Simulation summary

| compound | symmetry | case | functional | result | measured |
|---|---|---|---|---|---|
| cooperite (PtS) | - | - | DFT-r2SCAN | cell volume per atom 18.7 Å3/atom | volume 18.36 Å³/atom (diffraction) |
| HfPtSn | F-43m | - | revPBE | length of lattice vector a 6.416 Å | a = 6.31 Å (diffraction) |
| YCd4O(BO3)3 | Cm | with r2SCAN cell and atomic positions | DFT-HSE06 | theoretical bandgap 3.75 eV | - |
| double perovskite Ba2CoWO6 | - | - | B3LYP | spin moment at the Co site 2.65 Bohr magnetons | ordered moment 2 μB (cubic double perovskite, rock-salt ordered, powder, for Co, 2 K, neutron diffraction) |
| MnPSe3 | R-3 | - | rVV10 | spin moment at the Mn site 4.17 Bohr magnetons | ordered moment 4.67 μB (for Mn, give or take 0.15, at 15 K, by neutron total scattering, on a powder) |
| B19 TiPt | - | - | revTPSS | spin moment at the Ti site 0.00 Bohr magnetons | - |
| cubic Y2O3 | - | - | BEEF-vdW | length of lattice vector a 10.700 Å | a = 10.607 Å (bixbyite) |
| CsTmCdTe3 | Cmcm | - | DFT-r2SCAN | cell volume per atom 37.7 Å3/atom | volume 36.54 Å³/atom (293 K, diffraction) |